DFT-PBEsol gives Ba2Hg [I4/mmm] a volume of 42.5 Å^3/atom. As measured, Ba2Hg (I4/mmm) has a volume of 44.66 Å³/atom (diffraction).
DFT-r2SCAN predicts that LiPd4O5 [No. 10] has a volume of 11.8 Å^3/atom.